Ti5MoCu2 [I4/mmm] by HISS → density of states within about 0.4 eV of the Fermi level 0.903 states/eV per atom
Ta5Fe (101) [P4/mmm], film thickness 6.0 Å by DFT (r2SCAN) → magnetic moment 0.26 μB/atom
Ta2WMo2 (010) [Fmm2], film thickness 9.1 Å by DFT (LDA) → density of states within about 0.2 eV of the Fermi level 0.797 states/eV per atom
ordered Ta0.125Nb0.875 (100) [I4/mmm], film thickness 9.2 Å by DFT-PBEsol → work function 4.63 eV
In4Ga3PAs6 [P1], point defect As(i)⁰, periodic cell with 28 atoms by hybrid DFT (HSE06) (remark: doubtful: a missing or small moment may come from starting with too little spin, or none) → calculated gap between filled and empty levels 0.000 eV, net spin moment of the cell 0.000 μB, largest spin moment on one atom 0.000 μB
Li2RuSnO6 [Pnn2] by DFT (r2SCAN) → density of states within about 0.4 eV of the Fermi level 0.217 states/eV per atom, spin polarisation near the Fermi level 94.41 %, largest spin moment on one atom 1.173 μB
AgSCO3F3 [R-3] by SevenNet-l3i5+D3(BJ) (machine-learned potential) → formation energy -1.26 eV/atom
Sn2GeS2Se4 [C2/m] by rVV10 → formation energy -0.28 eV/atom
Ca4N2BrI (11-20) [R-3m], film thickness 3.7 Å by r2SCAN+rVV10+SOC → ionization potential 3.31 eV
Th5Pb3 [P63/mcm], Y substituting for Th (8-fold site), 1 in 20 by PET-OMat-S (machine-learned potential) → substitution energy -0.37 eV
YbHgSn [P63mc] by DFT-PBEsol → lattice constant a 4.801 Å, lattice constant c 7.462 Å, density 10.98 g/cm³, mean distance to the nearest neighbour 2.942 Å, shortest distance between two atoms 2.859 Å
RaCa2Sb2 [P-3m1], point defect S(Sb), 1 of 12 replaced by DFT (r2SCAN) → lattice constant a 5.173 Å, lattice constant c 8.592 Å, mean distance from the doped site to its 4 nearest neighbours 2.904 Å, change in volume per atom -1.952 %
HfNiAl (10-10) [P-62m], film thickness 5.9 Å by DFT (r2SCAN) → surface energy 2.45 J/m2
Pb3SSe2 [C2/m] by hybrid DFT (HSE06) → volume 28.4 Å³/atom
ordered Hf0.5Zr0.5N [Pmmn] by MACE-MPA-0 (machine-learned potential) → lowest optical phonon at the zone centre (negative if imaginary) 130.4 cm⁻¹
Y2Sc3GaN6 [C2/m] by SCAN → calculated band gap 0.75 eV
Ge2O3 [R-3], two-dimensional structure, 2-layer by mBEEF → hole mass (harmonic mean over directions) 1.612 m_e
C15 TiCo2, point defect Rh(Ti), 1 of 8 replaced by PET-OMat-S (machine-learned potential) → substitution energy 0.35 eV
HfZr2MoC4 (010) [C2/m], film thickness 6.4 Å by hybrid DFT (HSE06) → density of states within about 0.2 eV of the Fermi level 0.245 states/eV per atom
InGa4P2Sb3 [Cm], point defect Pb(Ga) (next to 1 P and 3 Sb), 1 of 12 replaced by hybrid DFT (HSE06) (remark: doubtful: it includes the strain energy of another functional's geometry) → substitution energy 1.77 eV
AuAsS4 [P-1], point defect V(S)⁰ (site 2 of 4), periodic cell with 36 atoms by r2SCAN+rVV10 → calculated widest gap near the Fermi level 0.968 eV, calculated gap between filled and empty levels 0.968 eV
Ba2Pt5Au5 [Pmmm], Hg substituting for Au (next to 2 Au and 4 Pt), 10% Hg by TM → density of states within about 0.4 eV of the Fermi level 0.441 states/eV per atom
GdMnSi [P4/nmm] by DFT-PBEsol → volume 17.9 Å³/atom
ZrPdAg [P63/mmc], (11-20) surface, 9.4 Å film by DFT (LDA) → work function 4.08 eV
BTO [C2221] by hybrid DFT (HSE06) (remark: doubtful: it includes the strain energy of another functional's geometry) → formation energy -3.28 eV/atom [measured: BaTiO3 (P4mm): formation enthalpy -1660 kJ/mol (298 K, Barin's thermochemical tables)]
Ca4Cu [P-421c], point defect Zn(Cu), 25% Zn-doped by DFT (LDA) → density of states within about 0.4 eV of the Fermi level 0.953 states/eV per atom
ordered Mg0.5Cd0.5Te (010) [C2/m], film thickness 6.3 Å by MS-B86bl (remark: doubtful) → density of states within about 0.2 eV of the Fermi level 0.253 states/eV per atom
Tl3Ga3Se4Te2 [Cm] by r2SCAN+D3(BJ) → mean distance from Ga to its 4 nearest neighbours 2.541 Å
VNiGa [P-6m2], point defect Pb(Ga), 1 of 12 replaced by DFT (r2SCAN) → substitution energy 2.32 eV
Ba2ScPbO6 [Fm-3m], point defect V(Sc)⁰, 40-atom cell, μi = μi(pure element) by hybrid DFT (HSE06) (remark: doubtful: it includes the strain energy of another functional's geometry) → formation energy 15.85 eV
Au3InAl [P21/m], (001) surface, 16.1 Å film by DFT-PBEsol → density of states within about 0.2 eV of the Fermi level 0.293 states/eV per atom
ZrPbO4 [I41/a], (110) surface, 3.7 Å film by hybrid DFT (HSE06) → surface energy 0.89 J/m2